Simulation summary

BaNbP2O8 [C2/m], +2.25% uniaxial strain along [100] by PBEsol -> volume 14.7 Å³ per atom
Cu₂SiS₃ [Cmc2₁], +2% uniaxial strain parallel to [100] by SG4 -> volume 17.1 Å³ per atom
ordered NaBr₀.₂I₀.₈ [I4/mmm] by PBEsol -> volume 31.6 Å³ per atom
A15 V3Au [Pm-3n], +1.2% biaxial strain in the (001) plane by PBEsol -> volume 14.1 Å³ per atom; vs measured: unstrained V3Au (Pm-3m): volume = 15.57 Å³/atom (diffraction)
In2Te3 [P21/m] by r2SCAN -> volume 35.9 Å³ per atom; vs measured: In2Te3 (F-43m): volume = 35.18 Å³/atom (diffraction)
In₂GaAs₂Sb [P3m1] by PBEsol -> volume 28.4 Å³ per atom
Nb3Rh [Fm-3m] by r2SCAN -> volume 16.7 Å³ per atom; vs measured: Nb3Rh (Pm-3n): volume = 16.73 Å³/atom (diffraction)
calcium zirconium trioxide [R3̄c] by MACE-MPA-0+D3(BJ) (machine-learned potential) -> volume 13.4 Å³ per atom; vs measured: CaZrO3 (Pm-3m): volume = 12.99 Å³/atom (diffraction)